Simulation summary

1. Sc2SeSF2 (P21/m), 2 + 2 superlattice: DFT (PBEsol) volume per atom 14.1 Å^3/atom
2. Y2GaSn2 (Immm): DFT (r2SCAN) volume per atom 25.5 Å^3/atom
3. TaTiMn4B2 (C2/m), SL with (m, n) = (2, 2): DFT (PBEsol) volume per atom 10.5 Å^3/atom
4. Sr3Pb3Sn2O2 (R-3m), SL with (m, n) = (1, 1): HISS volume per atom 26.2 Å^3/atom
5. HfTiInAl (P4mm): DFT (PBEsol) volume per atom 18.3 Å^3/atom
6. Sc4Ru2LiCu (P4/mmm), SL with (m, n) = (1, 1): DFT (PBEsol) volume per atom 16.5 Å^3/atom
7. Ga6N3P2As (Pm): DFT (PBEsol) volume per atom 15.6 Å^3/atom
8. VCoIrSi3 (R3m), SL with (m, n) = (1, 1): DFT (r2SCAN) volume per atom 14.2 Å^3/atom
9. Ir3Rh3Sn2 (R-3m), SL with (m, n) = (1, 1): DFT (PBEsol) volume per atom 15.1 Å^3/atom
10. Zr2Si (I4/mcm): PET-OMat-S (machine-learned potential) volume per atom 19.5 Å^3/atom; vs experimental value: volume 19.39 Å³/atom (diffraction)
11. LaYNi2Au (Amm2), 1 + 1 superlattice: DFT (r2SCAN) volume per atom 20.2 Å^3/atom
12. TaWRh4Ni2 (Amm2), SL with (m, n) = (1, 1): hybrid DFT (HSE06) volume per atom 13.3 Å^3/atom
13. Ti2MgZnGa2 (P-6m2), SL with (m, n) = (1, 1): DFT-LDA volume per atom 15.2 Å^3/atom
14. Na2SrCaSb2 (P-4m2), 1 + 1 superlattice: WC volume per atom 34.3 Å^3/atom
15. SrPt2Ge (R-3m): PET-OMat-S (machine-learned potential) volume per atom 22.5 Å^3/atom
16. MoWCo8Pt2 (P-4m2), 1 + 1 superlattice: EAM (force field) volume per atom 12.6 Å^3/atom
17. Cd2C3 (C2/m): DFT (r2SCAN) volume per atom 15.1 Å^3/atom
18. FrKAgAuTe2 (P3m1), SL with (m, n) = (1, 1): hybrid DFT (HSE06) volume per atom 35.2 Å^3/atom
19. rhombohedral KNbO3 (R3m): SCAN volume per atom 12.9 Å^3/atom; vs experimental value: KNbO3 (P4mm): volume 12.98 Å³/atom (diffraction)
20. Lu2NAs (R-3m): PET-OMat-S (machine-learned potential) volume per atom 17.8 Å^3/atom
21. Co2AlSi2 (P-3m1): DFT (r2SCAN) volume per atom 12.0 Å^3/atom
22. BaZrAs2 (P63/mmc): TM volume per atom 26.1 Å^3/atom
23. Sr4Hg3Ga (Pmm2): r²SCAN+D3(BJ)-ATM volume per atom 32.1 Å^3/atom
24. Cd2HgSe2Te (Imm2): DFT (PBEsol) volume per atom 30.2 Å^3/atom